According to r2SCAN+D3(BJ)-ATM, SrV2O6 [C2/m] has an enthalpy of formation of -2.80 eV/atom. At the OFR2 level, SrZn2AlSi [C2] shows an average volume per atom of 19.2 Å3/atom. According to PET-OMAD-S (machine-learned potential), AuRhO2 [R-3m] has a C44 of 39.61 GPa, an isotropic Poisson ratio (VRH) of 0.386, a polycrystalline longitudinal elastic wave velocity vl of 4.677 km/s, a speed of sound (shear waves, polycrystal) of 2.016 km/s and a ΘD (elastic) of 292.9 K. At the optB88-vdW level, hexagonal-diamond Ge [P63/mmc] shows a lowest zone-center optical phonon frequency (negative if imaginary) of 48.98 cm-1. According to DFT (r2SCAN), Sc2In3N5 [Imm2] has a D_calc of 5.544 g/cc, an average distance from each atom to its closest neighbor of 2.122 Å, a lattice parameter a of 3.508 Å, a b-axis lattice constant of 17.41 Å, a c-axis lattice parameter of 4.948 Å and a ⟨dNN⟩ (In site, 4-fold coordination) of 2.166 Å. At the hybrid DFT (HSE06) level, YZn6Sb [P4/mmm] (fixed YPd6Sb cell) shows a density of electronic states g(E) within roughly 0.2 eV on either side of the Fermi level of 0.391 states/eV per atom. According to DFT (r2SCAN), VCrB2 [Amm2] (P = 10 GPa) (remark: without LO-TO splitting) has an ω_max(Γ) of 843 cm-1. At the PET-OMAD-S (machine-learned potential) level, In4AlPAs4 [Imm2] (uniaxially strained by +1% along [100]) shows an average volume per atom of 26.6 Å3/atom. At the DFT (r2SCAN) level, Al6BSb7 [R3m] shows an enthalpy of formation of -0.10 eV/atom. At the hybrid DFT (HSE06) level, Pb2ZnSnSe4 [R-3m] shows an enthalpy of formation of -0.50 eV/atom. According to DFT (r2SCAN), B2PAs [P-4m2] (P = 16 GPa) has a lattice parameter a of 3.199 Å, a c-axis lattice parameter of 4.528 Å, a D_calc of 4.570 g/cc, an average distance from each atom to its closest neighbor of 1.943 Å, a smallest first-neighbour distance of boron of 1.926 Å and a distance from boron to the furthest atom in its first coordination sphere of 1.994 Å. According to DFT (r2SCAN), ZrNi6Si4 [P-6m2] has an enthalpy of formation of -0.67 eV/atom. At the DFT (LDA) level, CrPb2 [I4/mmm] (remark: not the ground state) shows an average volume per atom of 23.1 Å3/atom. At the PET-MAD-S 1.6 (machine-learned potential) level, Zr2TiZn [P42/mmc] shows an average volume per atom of 19.3 Å3/atom. At the DFT-PBEsol level, Cs2RbWO3F3 [R3] (remark: doubtful: the cells may differ in a second way, such as a distortion that only some of them made, so their differences needn't come from the stated change) shows an average volume per atom of 19.8 Å3/atom. At the hybrid DFT (HSE06) level, Cs2AgTaSe4 [Fddd] (uniaxially strained by +2% along [010], zero transverse strain) shows a theoretical smallest valence-to-conduction band gap at the same k-point of 3.091 eV. At the DFT (LDA) level, PtPd2Cd [P4/mmm] shows a compression modulus of 206 GPa. At the MACE-MPA-0 (machine-learned potential) level, VWRhAg [Pmmm] (remark: doubtful: it relaxed to a cell whose proportions differ from the given one's by over 8%) shows a Voigt–Reuss–Hill shear modulus of 52.64 GPa, an aggregate Young's modulus Y (VRH) of 145.4 GPa, an isotropic Poisson ratio (VRH) of 0.381, a polycrystalline longitudinal elastic wave velocity vl of 4.721 km/s, a speed of sound (shear waves, polycrystal) of 2.068 km/s and a ΘD (elastic) of 281.7 K. At the evGW0@r2SCAN level, BN [Fmm2] (P = 0.5 GPa) shows a theoretical electronic band gap of 5.11 eV. Experiment gives BN (P63/mmc) at ambient pressure an optical gap of 5.96 eV (deep-UV photoluminescence). According to HSE06+D3(BJ), HfSn2S3Se3 [P3m1] has an average electron effective mass of 0.43 mₑ. At the DFT (r2SCAN) level, Mg3Zn2Se5 [C2/m] shows an average electron effective mass of 0.28 mₑ. According to DFT (r2SCAN), SrGeS2 [Pm] (remark: doubtful: it includes the strain energy of another functional's geometry) has an enthalpy of formation of -1.36 eV/atom. At the DFT (LDA) level, TiB3N4 [Pm] shows an average volume per atom of 7.5 Å3/atom. According to PET-OMat-S (machine-learned potential), BaCa2SeO6 [R-3] (under biaxial strain of -1% in the (0001) plane) has an average volume per atom of 14.6 Å3/atom.